compound & space group & system & functional & remark & volume [Å³ per atom] & experiment \\
\hline
Cu$_{4}$Al$_{3}$Sn$_{3}$ & P3m1 & - & DFT-PBEsol & - & 17.6 & - \\
UBi & Pm-3m & - & rVV10 & - & 29.1 & UBi (Fm-3m): volume 32.22 Å³/atom (diffraction) \\
Sr$_{4}$PBiS & I4mm & 2 GPa & PET-OMAD-S+D3(BJ) (machine-learned potential) & - & 31.0 & - \\
LiBi & Pm-3m & - & DFT (r2SCAN) & - & 23.3 & - \\
scheelite-type ScVO4 & I41/a & - & SevenNet-l3i5 (machine-learned potential) & - & 10.8 & ScVO4 (I41/amd): volume 11.79 Å³/atom (296 K, diffraction) \\
C14H4S12 & P21 & -2.4% uniaxial strain along [100] & r2SCAN+D3(BJ) & - & 15.6 & unstrained C14H4S12 (P21): volume 16.21 Å³/atom (210 K, diffraction) \\
Gd$_{2}$Ni$_{8}$SiGe & Immm & - & DFT-PBEsol & - & 13.4 & - \\
ZrPd8 & I4/mmm & at 4 GPa & PET-MAD-S 1.6 (machine-learned potential) & - & 15.2 & - \\
Rn & P6$_{3}$/mmc & - & rVV10 & doubtful: two programs disagree under rVV10 & 58.8 & - \\
GePb$_{3}$ & Pmmn & - & MACE-MPA-0 (machine-learned potential) & - & 37.5 & - \\
Ti3Cr2C2N3 & I4mm & at 8 GPa & DFT (r2SCAN) & doubtful & 9.2 & - \\
LaPtAu$_{2}$ & C2/c & 1.5 GPa & rMS-RPBEl & - & 21.1 & - \\